DFT results

1. lanthanum oxybromide [P4/nmm]: vdW-DF3-opt2 net spin moment 0.0 μB per atom
2. Li2Ni3RuO8 [P1]: r2SCAN+U maximum magnetic moment on an individual atom 1.56 Bohr magnetons, magnetization 0.00 T, ferromagnetic stabilization energy relative to the lowest competing magnetic order -7.2 meV per magnetic atom
3. BaNiRh₃O₈ [R3̄m]: r2SCAN+U calculated density 5.31 g/cc, energy relative to competing phases 70 meV atom⁻¹, DOS(EF) 0.29 per eV per atom
4. NaRh₂Zn₃ [P6/mmm]: r2SCAN volume 16 A^3/atom
5. AgCdF₄ [I4/mcm]: r2SCAN volume 13 A^3/atom
6. NaCoF₄ [P2₁/c]: r2SCAN+U volume 12 A^3/atom
7. Li₄NiN₂ [Cm]: r2SCAN maximum magnetic moment on an individual atom 1.11 Bohr magnetons, magnetization 0.29 T, ferromagnetic stabilization energy relative to the lowest competing magnetic order 4 meV per magnetic atom
8. defect chalcopyrite manganese thiogallate: PBE volume 22 A^3/atom; vs experiment: MnGa2S4 (C2/c): volume = 20.77 Å³/atom (diffraction)
9. BaAlPH₂ [Pnma]: r2SCAN+rVV10 formation enthalpy -0.7 eV/atom
10. lithium iron(III) oxide [P3̄1m]: the learned potential PET-OMATPES, at its own relaxed structure and not DFT's volume V after geometry optimisation with a machine-learned force field 8.58 A^3/atom, E_f (MLIP energies, MLIP-relaxed geometries) -1.776 eV/atom, ML-potential decomposition energy (negative if stable, all structures relaxed with the same potential) 86 meV atom⁻¹; vs experiment: LiFeO2 (cubic, Fm-3m): formation enthalpy = -769 kJ/mol (298 K)
11. HoLuS2 [R-3m]: PBE volume 20 A^3/atom
12. 1T-niobium disulfide [P3̄m1]: r2SCAN+rVV10 net spin moment 0.0 μB per atom
13. Tl₂Mg(CO₃)₂ [R3̄m]: HSE06 computed band gap 4.7 eV
14. Tl₆Cr₂O₇ [P6̄]: r2SCAN computed band gap 0.0 eV
15. NiCoPt₂O₆ [Cmmm]: HSE06 maximum magnetic moment on an individual atom 2.65 Bohr magnetons, magnetization 0.00 T, ferromagnetic stabilization energy relative to the lowest competing magnetic order -1 meV per magnetic atom
16. alpha-lithium aluminate, start: r²SCAN: GW (G₀W₀@r2SCAN) computed band gap 10.2 eV